Computed values

antifluorite Rb$_{2}$Te (#225) by r2SCAN with independent particles and HSE06's gap -> high-frequency dielectric constant ε$_{∞}$ in the independent-particle approximation 3.44, constringence 7.8, spread of the absorption onset energy E$_{onset}$ between polarisations 0.00 eV, maximum theoretical power conversion efficiency (PCE) of a solar absorber layer 500 nm thick 5.6 %, α at λ = 589 nm 0.00 per μm
NbOBrF (#44) by HSE06 -> theoretical energy band gap 1.8 eV
NbWO$_{2}$Cl$_{4}$ (#2) by r2SCAN+rVV10 -> enthalpy of formation -1.8 eV atom⁻¹
Sc$_{3}$CdN (#221) by r2SCAN -> total magnetic moment per atom 0.0 Bohr magnetons per atom
LiScIn$_{2}$F$_{6}$ (#225) by r2SCAN+rVV10 -> crystallographic density D$_{x}$ 4.66 g/cm3, energy relative to competing phases 90 meV/atom, cohesive energy 4.68 eV atom⁻¹
NaCuO (#63) by r2SCAN -> theoretical Kane energy E$_{P}$ of the lowest direct interband transition 0.82 eV
HfZr$_{2}$N$_{3}$ (#164) by isotropic Eliashberg theory in PBEsol -> T$_{c}$ (isotropic Migdal–Eliashberg) 7.5 K
Y$_{2}$O$_{2}$(SO$_{4}$) (#15) by r2SCAN+D4 -> enthalpy of formation -3.0 eV atom⁻¹
cubic ReO$_{3}$ by r2SCAN -> minimum over directions of the r2SCAN phonon-limited resistivity ρ at 300 K 5.96 μΩ-cm, r2SCAN electrical resistivity anisotropy ratio (max/min) 1, phonon-limited resistivity at 77 K from the Ziman formula (r2SCAN) 0.34 μΩ-cm, phonon-limited temperature coefficient of resistivity α (r2SCAN, 300 K) 0.56 % per K, Drude transport lifetime τ$_{tr}$ at T = 300 K 23.8 fs, intraband plasma energy at the r2SCAN level 5.88 eV; vs experimental value: plasma energy = 5.5 eV
BiGeSbSe$_{4}$ (#160) by r2SCAN, of the electrons alone, at long wavelengths -> optical anisotropy Δn 1.098, refractive index 4.711
K$_{2}$NiSe$_{2}$ (#71) by r2SCAN -> electronic part of the relative permittivity at the r²SCAN level 5.73
SrAlSi$_{3}$ (#107) by r2SCAN -> spectral width of the hyperbolic region 1.09 eV, C* value in CIELAB colour space 6, CIELAB lightness 78, a* (CIE 1976 L*a*b*) 4, b* (yellowness/blueness) -4, lowest principal plasma energy 1.52 eV
ErOCl (#186) by r2SCAN+rVV10 -> enthalpy of formation -3.6 eV atom⁻¹; vs experimental value: ErOCl (phase not stated): formation enthalpy = -991 kJ/mol (298 K)
Na$_{2}$LiAlCl$_{6}$ (#14) by r2SCAN -> total magnetic moment per atom 0.0 Bohr magnetons per atom
α-MnSe (#225), transition: Néel by r2SCAN linear response, Monte Carlo -> linear-response Néel temperature T$_{N}$ 137 K; vs experimental value: Néel temperature = 130 K (roughly, in a sample partly turned to the NiAs type, by neutron diffraction)
(NH4)2PdCl6 (Fm-3m) by the Bethe-Salpeter equation (on r2SCAN's bands) -> total oscillator strength per unit volume of the lowest-energy bright exciton 0.14 per nm³, ΔE$_{ST}$ 317.3 meV, first bright exciton's oscillator strength in its most strongly absorbed polarisation 0.1 per nm³, S$_{1}$ exciton binding energy (BSE) 1.062 eV, energy of the first bright exciton relative to the lowest singlet exciton 769 meV
Hg$_{4}$O (#51) by r2SCAN+rVV10 -> crystallographic density D$_{x}$ 11.66 g/cm3, cohesive energy 1.27 eV atom⁻¹, N(E$_{F}$) 0.09 per eV per atom
NiCu$_{2}$Zn (#123) by phonons alone in r2SCAN, at 300 K -> electron λ$_{mfp}$ (300 K, r2SCAN) 29.3 nm
CaPbBr$_{4}$ (#18) by r2SCAN -> electron effective mass in the lightest direction 1.40 m_0, maximum directional electron effective mass 6.26 m_0, DOS effective mass of electrons m$_{de}$ 9.50 m_0, energy of the next band above the CBM at the same k-point, relative to the CBM 0.21 eV, minimum energy separation to the next conduction band for states near the CBM 0.00 eV, hole effective mass in the lightest direction 0.77 m_0
TlCuZrTe$_{3}$ (#11) by r2SCAN -> atomic volume 30 A^3/atom
LaBiS2I2 (Pmm2) by HSE06 -> theoretical energy band gap 2.4 eV
KLi$_{2}$BO$_{3}$ (#38) by PBEsol, of the electrons alone, at long wavelengths -> refractive index 1.503, optical anisotropy Δn 0.033
ScOI (#59) by HSE06, on the structure from r2SCAN+D4 -> HSE06 electronic dielectric constant 4.24
LiSbTe$_{2}$ (#166), temperature: 300, carriers: holes, doping: 19 by phonons at Γ and the response to a field (r2SCAN+rVV10) -> low-frequency dielectric constant used as input to AMSET 273.9, effective polar phonon frequency in energy units 24 meV
CuAuH$_{2}$S$_{2}$ (#13) by derived from perturbation theory for the dielectric response (r2SCAN) -> in-plane birefringence Δn 0.370
M'-YTaO$_{4}$ by HSE06 -> theoretical direct gap E$_{g}$^dir 6.15 eV, theoretical band-gap energy (incl. SOC) 5.74 eV, crystallographic density D$_{x}$ 7.53 g/cm3, energy relative to competing phases -61 meV/atom; vs experimental value: optical gap = 5.1 eV (at an unstated temperature, from absorption and luminescence, on a powder); YTaO4 (C2/c): optical gap = 5.0 eV (single crystal, absorption edge from Tauc plots of polarized transmittance); YTaO4 (M' monoclinic, P2/c): density = 7.55 g/cm³ (lightly doped phosphor)
SnO(CO$_{3}$) (#38) by r2SCAN+rVV10 -> theoretical energy band gap 1.2 eV
V$_{2}$GaC (#194) by PBEsol -> electrical resistivity of a square nanowire 8 nm wide at 300 K 24.6 μΩ-cm
Tl$_{2}$Bi$_{2}$SnO$_{6}$ (#147) by r2SCAN+rVV10 -> enthalpy of formation -1.3 eV atom⁻¹
Tl3TaSe2 (P-6m2) by r2SCAN+rVV10 -> enthalpy of formation -0.5 eV atom⁻¹
MgAl$_{2}$O$_{4}$ spinel (#227) by HSE06 -> high-frequency dielectric constant 2.87, lowest Γ-point optical vibrational wavenumber 267 cm-1, highest optical phonon frequency for q → 0 including the nonanalytic term 859 cm-1; vs experimental value: electronic permittivity = 3 (square of refractive index)
LaGeAsO$_{6}$ (#149) by PBEsol -> enthalpy of formation -2.2 eV atom⁻¹